Computed values

LaPrS3 in Pnma / r2SCAN meta-GGA / volume 24.9 Å³ per atom
tetragonal CdZnSi₂P₄ in I4̄, Ag_Cd / r²SCAN, against HSE06's band edges / defect's donor level, below the conduction-band bottom 1.93 eV / defect's deepest level, from the nearer band edge 0.63 eV / defect's acceptor level, above the valence-band top 0.63 eV / defect's classical barrier to capture 3.78 eV / peak energy of the acceptor's emission 1.38 eV
rhombohedral Zr₅Ga₂C₃ in R3̄m / DFT (PBEsol) / shear modulus 103 GPa / Young's modulus 250 GPa
GdCo5 in P6/mmm, (10-10) surface / r2SCAN meta-GGA / adsorption energy of H2O by r2SCAN -0.78 eV
rhombohedral CaBi₂Se₄ in R3̄m, (0001) face / r2SCAN meta-GGA / ionization energy 6.31 eV
monoclinic HfMoSb₄ in Cm, (010) face / the study of adsorption in HSE06+D4 (starting from r²SCAN+rVV10's structures) / adsorption energy of H by HSE06+D4 -1.35 eV
monoclinic silica in C2/m, Liᵢ / r2SCAN meta-GGA / binding energy of one added Li atom -1.24 eV / voltage for one added Li atom -1.24 V / volume that one added Li atom takes up -9.9 Å³ / change of the cell's net moment with one Li atom added 1 μB
tetragonal AgIn₅Te₈ in P4̄2m / r²SCAN+rVV10 / volume 34.9 Å³ per atom
rhombohedral ordered Cd₀.₈Zn₀.₂Te in R3m / HSE06 hybrid DFT / calculated band gap 1.57 eV; vs observed: Cd0.8Zn0.2Te (alloy, F-43m): band gap 1.57 eV (300 K, optical transmission cut-on)
orthorhombic BiScO₄ in Cmmm / r2SCAN meta-GGA / shear modulus 79 GPa / Young's modulus 205 GPa
La2MgSi2 in P4/mbm, temperature: 1200 / PET-MAD, by classical dynamics at 300 K / linear thermal expansion at 300 K in dynamics under a universal potential 9.8 10⁻⁶/K
Ni2In3 in P-3m1, (01-11) surface, no spin / r2SCAN meta-GGA / work function 4.22 eV
monoclinic Zn₈SbP₇Se₈S₁₆ in Cm / evGW0 / calculated band gap 2.56 eV
monoclinic aluminum telluride in Cc / DD-r²SCANH with spin-orbit coupling / calculated band gap 2.37 eV; vs observed: Al2Te3 (phase not stated): band gap 2.4 eV
tetragonal K₂HgSnSe₄ in I4̄2m / HSE06+D3 / formation energy -0.89 eV per atom
orthorhombic Lu₃SbO₇ in Cmcm / DD-r²SCANH with spin-orbit coupling / excess of the least direct gap over the band gap by DD-r2SCANH 0.27 eV